Simulation summary

Formula; Symmetry; System; Functional; V/N [Å³ per atom]; observed
CdPbSSe; P3m1; -; DFT (LDA); 26; -
TaNaN2; I-42d; -; vdW-DF-C09; 16; -
Au2CdSnSeTe3; Cm; -; DFT (r2SCAN); 32; -
Pt2Mo-type Ni2V; Immm; -; vdW-DF-cx; 11; volume 11.57 Å³/atom (diffraction)
Co2TaB2; I4/mmm; -; AM05; 9; -
Pt4Au; R-3m; -; OFR2; 15; -
In5N2As3; R3m; under 3 GPa; DFT (r2SCAN); 22; -
NbAg4; I4/m; -1% biaxial strain in the (001) plane; hybrid DFT (HSE06); 17; -
In2CdNi9; P-3m1; -; DFT (PBEsol); 12; -
Fr2AsOCl4F; I4mm; -1.6% uniaxial deformation along [001]; PET-MAD-S 1.6 (machine-learned potential); 27; -
Mg2CsCl5; C2; -; PET-OMat-S (machine-learned potential); 35; -
KO4Cl; I-42m; -; MACE-MPA-0 (machine-learned potential); 18; KO4Cl (Pnma): volume 14.80 Å³/atom (120 K, diffraction)
In4NPAs2; R3m; +1% uniaxial deformation along [1-100]; DFT (PBEsol); 24; -
In2NiY; Cmcm; -; HISS; 20; volume 20.52 Å³/atom (diffraction)
InCuAg; I4mm; under biaxial strain of -1.5% in the (100) plane; r²SCAN+SOC; 17; -
AlB2PAs2; Imm2; -1% uniaxial deformation along [010]; PET-OMat-S (machine-learned potential); 16; -
YV2Ga2; I4/mmm; at 5 GPa; PET-OMat-S (machine-learned potential); 17; -
Mo4Si2CN; P-3m1; -; hybrid DFT (HSE06); 12; -
Sn2ScY; Pm; -; HSE03; 26; -
ordered Al0.5In0.25Ga0.25P0.25Sb0.75; Amm2; -; hybrid DFT (HSE06); 28; -
ordered Mg0.25Zn0.75S0.75Se0.25; Amm2; under biaxial strain of -2% in the (001) plane; DFT (PBEsol); 20; -
SnAgSb2; Cmmm; -; DFT (LDA); 25; -
Sn3O4; P21/c; -; DFT (LDA); 16; -
BiAuCa2; Fm-3m; under biaxial strain of -0.75% in the (001) plane; hybrid DFT (HSE06); 27; -
Al4S4TeSe; Imm2; -; MACE-MPA-0+D3(BJ) (machine-learned potential); 24; -
ordered Hg0.5Zn0.5SnS2; C2/m; -; DFT (r2SCAN); 23; -
ordered Hg0.5Cd0.5Te; Pmc21; -; DFT (PBEsol); 34; -
InAg2Hf; Fm-3m; -; DFT (PBEsol); 19; -
Zr3Ge; Pm-3m; -; DFT (PBEsol); 20; -
WAs2; C2/m; +3% uniaxial deformation along [010]; OFR2; 17; -
La6SbAs3Se2; C2; -; DFT (r2SCAN); 30; -
fluorite CdF2; Fm-3m; -; PET-OMAD-S (machine-learned potential); 13; volume 13.03 Å³/atom (diffraction)